Calculated properties

Formula & Space group & Case & Theory & Remark & Result & experimental value \\
\hline
rock salt YSb & No. 225 & - & r2SCAN & - & electronic density of states near the Fermi level (within about 0.2 eV) 0.116 states/eV per atom & - \\
GaZnAu(10-10) & No. 189 & 18.8 Å thin film & r2SCAN & - & electronic density of states near the Fermi level (within about 0.2 eV) 0.330 states/eV per atom & - \\
Sn2Ni3Sb2 & No. 12 & - & SevenNet-0 (machine-learned potential) & without LO-TO splitting & highest optical phonon frequency at Γ 190 cm^-1 & - \\
RuLi2Sb2 & No. 63 & - & LDA & without LO-TO splitting & highest optical phonon frequency at Γ 337 cm^-1 & - \\
InGaSSe & R3m & - & PET-OMAD-S+D3(BJ) (machine-learned potential) & - & VRH shear modulus G 13.46 GPa; Hill Young's modulus E_H 35.85 GPa; elastic stiffness constant C11 83.29 GPa; elastic stiffness constant C12 30.15 GPa; elastic stiffness constant C13 14.36 GPa; elastic stiffness constant C33 50.87 GPa & - \\
beta-Si3N4(0001) & - & 5.8 Å thin film & PBEsol+D3(BJ) & - & E_vac − E_VBM 6.1 eV & - \\
ordered AlP0.5As0.5(11-20) & No. 160 & 3.9 Å thin film & PBEsol & - & E_vac − E_VBM 5.8 eV & - \\
ordered Sc0.5Al0.5N(110) & No. 123 & 4.3 Å thin film & PBEsol & doubtful: it includes the strain energy of another functional's geometry & specific surface energy 1.3 J/m² & - \\
Bi2HfSrSb4 & No. 123 & - & LDA & - & average volume per atom 27 Å³/atom & - \\
In2AsBi & No. 99 & sheet, number of layers: 2 & r2SCAN+D3(BJ) & - & computed bandgap 0.0 eV & - \\
tetragonal ErLiO2(001) & - & 5.2 Å thin film & PBE & - & mean nearest-neighbour distance 2.167 Å; film thickness measured between the outermost atomic centers 2.574 Å; min. internuclear distance 2.135 Å & - \\
AuLi3H4O4 & No. 8 & - & LDA & - & computed bandgap 1.9 eV & - \\
monoclinic CsH2PO4 & No. 11 & - & PBE & - & length of lattice vector a 4.975 Å; b 6.463 Å; lattice parameter c 8.015 Å & a = 7.912, b = 6.383, c = 4.882 Å (295 K, on the paper's own axes) \\
AlCuNi(11-20) & No. 156 & 4.0 Å thin film & PBEsol & - & specific surface energy 1.9 J/m² & - \\
TiS & - & (11-20) film, ~8 Å thick, outermost S replaced by Se & PBE & - & work function Φ 3.8 eV & - \\
Al5Ga3Sb3As5 & No. 8 & - & PBEsol & - & computed bandgap 0.3 eV & - \\
Cu2Ni2Co(110) & No. 139 & 5.3 Å thin film & PBEsol & - & work function Φ 4.9 eV & - \\
VNbAg2K4S8 & No. 22 & - & r2SCAN & - & effective mass of electrons 4.14 mₑ & - \\
Hg2CdTe3 & No. 5 & Mg substitutional on Hg (Mg_Hg), on 1 of 8 sublattice sites & r2SCAN & - & length of lattice vector a 7.868 Å; b 4.682 Å; lattice parameter c 10.49 Å; average nearest-neighbor distance at the 2-coordinate dopant site 2.790 Å; change in average atomic volume -2.061 % & - \\
D023 ZrAl3 & I4/mmm & Hg substituting for Al (site 3 of 3), 4.17% Hg & LAK & - & electronic density of states near the Fermi level (within about 0.4 eV) 0.243 states/eV per atom & - \\
PdNiPt2Si4 & No. 6 & - & RPBE & - & average volume per atom 15 Å³/atom & - \\
CdSc2S4 & No. 141 & Zn substitutional on Cd (Zn_Cd), on 1 of 4 sublattice sites & PBEsol & - & length of lattice vector a 7.498 Å; lattice parameter c 10.60 Å; average nearest-neighbor distance at the 4-coordinate dopant site 2.361 Å; change in average atomic volume -1.922 % & - \\
ordered Si0.5Ge2.5N4 & No. 9 & neutral Ge monovacancy (V_Ge) (site 3 of 5), 28 atoms per supercell & PBEsol & - & net spin magnetization integrated over the cell 4 μ_B; largest single-site spin moment (m_max) 0.583 μ_B & - \\
Sc2PBrCl2 & P4/mmm & - & PBE & - & bulk elastic modulus 59 GPa & - \\